Q: What does PBEsol give for tetragonal InKS2 (No. 119)?
A: The elastic constant C13 is 17.65 GPa, the elastic constant C33 is 60.30 GPa, the elastic constant C44 is 12.62 GPa, the ν_H is 0.310, the speed of sound (longitudinal, polycrystalline) is 3.908 km s⁻¹ and the shear sound speed (polycrystalline) is 2.051 km s⁻¹.

Task: estimate the PBEsol result for hexagonal CoMn3 (No. 194) (remark: without LO-TO splitting).
Answer: highest-frequency Γ mode without LO–TO splitting 314 1/cm

Q: What does PBEsol give for orthorhombic HfMoN4Ti2 (No. 47)?
A: The DOS near E_F (about ±0.2 eV) is 0.471 states/eV per atom, the isotropic shear modulus μ (Hill approximation) is 151.3 GPa, the Young's modulus (Voigt–Reuss–Hill average) is 388.5 GPa, the ν_H is 0.284, the speed of sound (longitudinal, polycrystalline) is 7.547 km s⁻¹ and the shear sound speed (polycrystalline) is 4.145 km s⁻¹.

Task: estimate the PET-OMAD-S (machine-learned potential) result for tetragonal CuO2Sr (biaxial ε_∥ = +0.8%, (001) plane) (remark: without LO-TO splitting).
Answer: highest-frequency Γ mode without LO–TO splitting 477 1/cm
Measurements on unstrained CuO2Sr (Cmcm) find a highest zone-centre phonon of 580 cm⁻¹ (single crystal, polarized far-infrared reflectivity fit).

Q: What does r2SCAN+SOC give for trigonal Al2Ga2N3P (No. 156)?
A: The DOS near E_F (about ±0.2 eV) is 0.037 states/eV per atom.

Task: estimate the PBEsol result for rhombohedral FeLa2Ru3 (No. 166).
Answer: calculated band-gap energy 0.00 eV

Q: What does r2SCAN+rVV10 give for monoclinic Mo2S3Se2Te3W2 (No. 6)?
A: The mass density is 7.637 g/cc, the mean NN distance is 2.498 Å, the unit-cell parameter a is 5.729 Å, the cell parameter along the b axis is 3.341 Å, the c-axis length is 13.61 Å and the angle between the a and c axes of the conventional cell is 92.94 deg.

Q: What does r2SCAN give for monoclinic ordered Al0.5Sc0.5N (No. 12)?
A: The calculated band-gap energy is 1.17 eV.